Computed values

| Crystal | Symmetry | System | Theory | Result | measured |
|---|---|---|---|---|---|
| MnRhAs | P-62m | - | r2SCAN | ΔE_f -0.52 eV per atom | - |
| orthorhombic Ca₂PtO₄ | Pbam | (110)-oriented surface | r2SCAN | ionization potential 1.82 eV | - |
| cubic Li₂CuSn | F4̄3m | - | r2SCAN | V/N 15.3 Å³ per atom | volume 15.49 Å³/atom (diffraction) |
| cubic HfTaRe₂ | Fm3̄m | - | r2SCAN | compression modulus 258 GPa | - |
| NbV3O8 | Cm | - | HSE06 | magnetic moment per atom 0.00 μB/atom | - |
| rhombohedral PbSn(BO₃)₂ | R3̄ | - | r2SCAN+rVV10 | compression modulus 126 GPa | - |
| rock-salt ZnO | - | interstitial Al | the study of a defect (r2SCAN, against HSE06's band edges) | mid-gap defect formation energy in the most favourable chemical-potential limit 2.08 eV; midgap interstitial formation energy E_form relative to the elemental phase -1.93 eV | - |
| α-Mg₂GeO₄ | - | - | HSE06 | ΔE_f -2.41 eV per atom | - |